{"formula": "HfPtSi", "sg": "F-43m", "case": "under biaxial strain of +0.75% in the (111) plane", "xc": "RPBE", "volume [Å³/atom]": 19.5, "measured": "unstrained HfPtSi (Pnma): volume = 15.91 Å³/atom (diffraction)"}
{"formula": "half-Heusler ScNiSb", "case": "under biaxial strain of -0.5% in the (111) plane", "xc": "AM05", "hole mass (harmonic mean over directions) [m_e]": 0.361}
{"formula": "SnSi3", "sg": "P3m1", "xc": "GGA-PBEsol", "remark": "without LO-TO splitting", "highest zone-center phonon [cm-1]": 466}
{"formula": "ZrTiN", "sg": "Pmn21", "xc": "GGA-PBEsol", "density of states within about 0.2 eV of the Fermi level [states/eV per atom]": 0.503, "shear modulus (Hill average) [GPa]": 105.1, "Young's modulus (Hill average) [GPa]": 267.8, "Drude plasma energy (mean over directions) [eV]": 3.700, "resistivity times mean free path, ρλ (mean over directions) [10⁻¹⁶ Ω m²]": 14.01, "Poisson's ratio (Hill average)": 0.274}
{"formula": "rutile ruthenium oxide", "case": "under biaxial strain of +3% in the (001) plane", "xc": "MACE-MPA-0 (machine-learned potential)", "volume [Å³/atom]": 11.2, "measured": "unstrained RuO2 (P42/mnm): volume = 10.45 Å³/atom (diffraction)"}
{"formula": "graphite (carbon)", "sg": "P63/mmc", "case": "under biaxial strain of +0.5% in the (0001) plane", "xc": "r2SCAN+rVV10", "volume [Å³/atom]": 8.8, "measured": "unstrained C (P63/mmc): volume = 8.82 Å³/atom (diffraction)"}
{"formula": "vanadium diantimonide", "sg": "I4/mcm", "xc": "GGA-PBEsol", "resistivity from phonons at 300 K (in the basal plane) [μΩ cm]": 65.38, "resistivity from phonons at 300 K (along c) [μΩ cm]": 53.21, "electron-phonon coupling constant λ": 0.588, "electrons' mean free path at 300 K [nm]": 2.870}
{"formula": "sodium", "sg": "P63/mmc", "xc": "SevenNet-0 (machine-learned potential)", "volume [Å³/atom]": 37.5, "measured": "volume = 37.81 Å³/atom (5 K, diffraction)"}
{"formula": "Ge2Si", "sg": "I41/amd", "xc": "PET-OMAD-S (machine-learned potential)", "mean lattice thermal conductivity at 300 K [W/(m K)]": 46.96, "lattice thermal conductivity across the c axis at 300 K [W/(m K)]": 52.79, "lattice thermal conductivity along the c axis at 300 K [W/(m K)]": 35.29, "mean lattice thermal conductivity at 300 K with a single isotope of each element [W/(m K)]": 55.44}
{"formula": "PtCu2Al", "sg": "Fm-3m", "xc": "GGA-PBEsol", "remark": "without LO-TO splitting", "highest zone-center phonon [cm-1]": 260}
{"formula": "wurtzite boron phosphide", "sg": "P63mc", "case": "under biaxial strain of +2.4% in the (11-20) plane", "xc": "PBE0@PBE", "calculated smallest direct gap [eV]": 3.940, "measured": "BP (F-43m): smallest direct gap = 4.25 eV (film, photo- and electroreflectance)"}
{"formula": "2H-silicon carbide", "case": "under biaxial strain of +1.5% in the (0001) plane", "xc": "GGA-PBEsol", "transverse speed of sound in a polycrystal [km/s]": 7.577, "elastic Debye temperature [K]": 1127, "measured": "unstrained SiC (3C, F-43m): Debye temperature = 1200 K; unstrained SiC (phase not stated): transverse speed of sound = 7485 m/s, or 7.485 km/s (ceramic)"}
{"formula": "CdZn", "sg": "Fd-3m", "xc": "r²SCAN", "volume [Å³/atom]": 18.6}
{"formula": "Ga2AlP2As", "sg": "Cm", "xc": "rSCAN", "remark": "doubtful: it includes the strain energy of another functional's geometry", "formation energy [eV/atom]": -0.57}
{"formula": "B32 LiGa", "case": "under biaxial strain of -1% in the (001) plane", "xc": "vdW-DF2", "remark": "doubtful", "density of states within about 0.2 eV of the Fermi level [states/eV per atom]": 0.179}
{"formula": "omega-zirconium", "sg": "P6/mmm", "xc": "SevenNet-l3i5 (machine-learned potential)", "lowest optical phonon at the zone centre (negative if imaginary) [cm⁻¹]": 60.52}